With DFT (PBEsol), we obtain for KLiZnTe2 (I-4m2, no. 119) (remark: without LO-TO splitting) a highest zone-center phonon frequency of 344 cm⁻¹.
With DFT (r2SCAN), we obtain for HgMg3Te4 (Amm2, no. 38) (-1% uniaxial strain parallel to [001]) (remark: without LO-TO splitting) a highest zone-center phonon frequency of 279 cm⁻¹.
With PET-OMAD-S (machine-learned potential), we obtain for Zr6Al3CN2 (C2/m, no. 12) (remark: without LO-TO splitting) a highest zone-center phonon frequency of 608 cm⁻¹.
With DFT (r2SCAN), we obtain for Ta3W6NbNi2 (Immm, no. 71) (remark: without LO-TO splitting) a highest zone-center phonon frequency of 252 cm⁻¹.
Calculations on ScCo2Hf (Fm-3m, no. 225) with DFT (PBEsol) (remark: without LO-TO splitting) yield a highest zone-center phonon frequency of 254 cm⁻¹.
With DFT (r2SCAN), we obtain for LaLuScAu3 (I4/mmm, no. 139) (remark: without LO-TO splitting) a highest zone-center phonon frequency of 186 cm⁻¹.
Calculations on Sc3In2AgSe8 (R3m) with DFT (PBEsol) (remark: without LO-TO splitting) yield a highest zone-center phonon frequency of 285 cm⁻¹.
Calculations on InAl3N3P (Amm2, no. 38) with DFT (PBEsol) (remark: without LO-TO splitting) yield a highest zone-center phonon frequency of 560 cm⁻¹.
Calculations on LiYPtPb (F-43m, no. 216) (in the unit cell of LiYPtSn) with DFT (PBEsol) (remark: without LO-TO splitting) yield a highest zone-center phonon frequency of 329 cm⁻¹.
With optB86b-vdW, we obtain for L12 PtPd3 (-3% isotropic strain within the (001) plane) (remark: without LO-TO splitting) a highest zone-center phonon frequency of 233 cm⁻¹.
Calculations on B2NAs (P-4m2, no. 115) with DFT (PBEsol) (remark: without LO-TO splitting) yield a highest zone-center phonon frequency of 835 cm⁻¹.
With DFT (r2SCAN), we obtain for Ga7PAs6 (I-4m2, no. 119) (remark: without LO-TO splitting) a highest zone-center phonon frequency of 358 cm⁻¹.
With hybrid DFT (HSE06), we obtain for GaAl2BAs4 (P3m1, no. 156) (remark: without LO-TO splitting) a highest zone-center phonon frequency of 638 cm⁻¹.
With DFT (PBEsol), we obtain for Be2HgZnSe4 (Cm, no. 8) (shear strain of +1.8% between the [100] and [010] directions) (remark: without LO-TO splitting) a highest zone-center phonon frequency of 511 cm⁻¹.
As measured, unstrained InAs (F-43m) has a highest zone-centre phonon of 216.3 cm⁻¹ (Raman line scan). Calculations on rock salt InAs (Fm-3m, no. 225) (-4.5% strain along the [110] axis, no transverse cell relaxation) with optB88-vdW (remark: without LO-TO splitting) yield a highest zone-center phonon frequency of 139 cm⁻¹.
With PET-MAD-S 1.6 (machine-learned potential), we obtain for Mo4PdSi5 (P4/mmm, no. 123) (remark: without LO-TO splitting) a highest zone-center phonon frequency of 304 cm⁻¹.
With N12, we obtain for ScGa2AlN4 (Pmm2) (remark: without LO-TO splitting) a highest zone-center phonon frequency of 730 cm⁻¹.
Calculations on Li2ZnSi (F-43m) with PET-OMAD-S (machine-learned potential) (remark: without LO-TO splitting) yield a highest zone-center phonon frequency of 400 cm⁻¹.
With SevenNet-l3i5 (machine-learned potential), we obtain for GaBiSe4 (Cmmm, no. 65) (remark: without LO-TO splitting) a highest zone-center phonon frequency of 198 cm⁻¹.
Calculations on In2GaAl2P5 (I-4m2, no. 119) with MACE-MPA-0 (machine-learned potential) (remark: without LO-TO splitting) yield a highest zone-center phonon frequency of 415 cm⁻¹.
Calculations on alpha-AuTi3 (Pm-3m) with MACE-MPA-0 (machine-learned potential) (remark: without LO-TO splitting) yield a highest zone-center phonon frequency of 161 cm⁻¹.
With HISS, we obtain for V5Au (Cmmm, no. 65) (remark: without LO-TO splitting) a highest zone-center phonon frequency of 335 cm⁻¹.
Calculations on LaGa6Al (P4/mmm, no. 123) with DFT (PBEsol) (remark: without LO-TO splitting) yield a highest zone-center phonon frequency of 291 cm⁻¹.
With DFT (r2SCAN), we obtain for δ-AuSn (P63/mmc, no. 194) (+2% uniaxial strain parallel to [1-100]) (remark: doubtful: the k-mesh, or the interpolation on it, may be too coarse; without LO-TO splitting) a highest zone-center phonon frequency of 158 cm⁻¹.